DFT results

When AgCuGa2Se4 (space group I-4) (at 4 GPa) is calculated with r²SCAN (remark: without LO-TO splitting), the highest-frequency Γ mode without LO–TO splitting is 270 1/cm.
When HfSn2Te6 (space group P-3m1) is calculated with rVV10 (remark: without LO-TO splitting), the highest-frequency Γ mode without LO–TO splitting is 159 1/cm.
We ran PET-OMAD-S (machine-learned potential) on TiNi2 (space group Fd-3m) (+1.6% uniaxial strain along [001], other dimensions held) (remark: without LO-TO splitting) and found that its highest-frequency Γ mode without LO–TO splitting is 402 1/cm.
Experimentally, CdS (F-43m) has a highest zone-centre phonon of 246 cm⁻¹ (film, 4.1 nm, 100 K, in situ resonant Raman). When CdS (space group P42/mnm) (-3.6% uniaxial strain along [110], other dimensions held) is calculated with GGA-PBEsol (remark: without LO-TO splitting), the highest-frequency Γ mode without LO–TO splitting is 326 1/cm.
When BaCaAu2Sb2 (space group P-3m1) is calculated with HSE (remark: without LO-TO splitting), the highest-frequency Γ mode without LO–TO splitting is 184 1/cm.
We ran MACE-MPA-0 (machine-learned potential) on ordered Rb₀.₈Li₀.₂I (space group R3̄m, rhombohedral) (remark: without LO-TO splitting) and found that its highest-frequency Γ mode without LO–TO splitting is 209 1/cm.
When Ba₂BiO₆Os (space group R3̄, rhombohedral) is calculated with SevenNet-l3i5+D3(BJ) (machine-learned potential) (remark: not the ground state; without LO-TO splitting), the highest-frequency Γ mode without LO–TO splitting is 708 1/cm.
When MgPdScSn (space group F4̄3m, cubic) is calculated with BLYP (remark: without LO-TO splitting), the highest-frequency Γ mode without LO–TO splitting is 221 1/cm.
We ran PET-OMat-S+D3(BJ) (machine-learned potential) on NaBeP (space group P4/nmm) (remark: without LO-TO splitting) and found that its highest-frequency Γ mode without LO–TO splitting is 598 1/cm.
We ran SG4 on InPtZn (space group F4̄3m, cubic) (remark: without LO-TO splitting) and found that its highest-frequency Γ mode without LO–TO splitting is 164 1/cm.
We ran r²SCAN on NbCo2Zn (space group Fm-3m) (remark: without LO-TO splitting) and found that its highest-frequency Γ mode without LO–TO splitting is 234 1/cm.
When C₃TiV₅ (space group R3, rhombohedral) is calculated with SevenNet-0 (machine-learned potential) (remark: without LO-TO splitting), the highest-frequency Γ mode without LO–TO splitting is 647 1/cm.
When MoPd4 (space group R-3m) (+1.5% biaxial strain in the (0001) plane, other dimensions held) is calculated with GGA-PBEsol (remark: without LO-TO splitting), the highest-frequency Γ mode without LO–TO splitting is 238 1/cm.
When ordered ZnSe₀.₂₅Te₀.₇₅ (space group P3m1, trigonal) is calculated with PET-OMat-S (machine-learned potential) (remark: without LO-TO splitting), the highest-frequency Γ mode without LO–TO splitting is 207 1/cm.
When calcium metatantalate (space group C2/m, monoclinic) is calculated with PET-OMAD-S (machine-learned potential) (remark: without LO-TO splitting), the highest-frequency Γ mode without LO–TO splitting is 844 1/cm.
When Li2HfP2 (space group P-3m1) is calculated with HSE (remark: without LO-TO splitting), the highest-frequency Γ mode without LO–TO splitting is 432 1/cm.
We ran r²SCAN on Cu₃Mg₂S₄Te (space group R3m, rhombohedral) (remark: without LO-TO splitting) and found that its highest-frequency Γ mode without LO–TO splitting is 405 1/cm.
We ran r²SCAN on CdMg₂S₃ (space group Cc, monoclinic) (lattice fixed to that of Mg₂ZnS₃) (remark: without LO-TO splitting) and found that its highest-frequency Γ mode without LO–TO splitting is 405 1/cm.
When Sn2Si2Ge (space group R3m) (-0.8% uniaxial strain along [0001]) is calculated with r²SCAN (remark: without LO-TO splitting), the highest-frequency Γ mode without LO–TO splitting is 412 1/cm.
We ran GGA-PBEsol on In₆O₁₂W (space group R3̄, rhombohedral) (remark: without LO-TO splitting) and found that its highest-frequency Γ mode without LO–TO splitting is 800 1/cm.
When AgAl4 (space group R-3m) (+2% uniaxial strain along [11-20]) is calculated with PET-OMAD-S (machine-learned potential) (remark: without LO-TO splitting), the highest-frequency Γ mode without LO–TO splitting is 324 1/cm.
We ran r²SCAN on PdNiAuIn (space group Pmmm) (remark: without LO-TO splitting) and found that its highest-frequency Γ mode without LO–TO splitting is 197 1/cm.
We ran GGA-PBEsol on V2MoCr (space group F-43m) (+3% biaxial strain in the (001) plane) (remark: without LO-TO splitting) and found that its highest-frequency Γ mode without LO–TO splitting is 296 1/cm.
When AgCu₂I₄ (space group P4̄2m, tetragonal) (under biaxial strain of -1.2% in the (001) plane) is calculated with GGA-PBEsol (remark: without LO-TO splitting), the highest-frequency Γ mode without LO–TO splitting is 169 1/cm.